Zn3As2O6 (P21/c): calculated and measured properties

### Volume
| source | value | notes |
|---|---|---|
| r²SCAN | 15.41 Å³/atom | calculated |
| GGA-PBEsol | 15.46 Å³/atom | calculated |
| SevenNet-0+D3(BJ) (machine-learned potential) | 15.06 Å³/atom | calculated |
| expt. | 15.22 Å³/atom | 120 K, diffraction |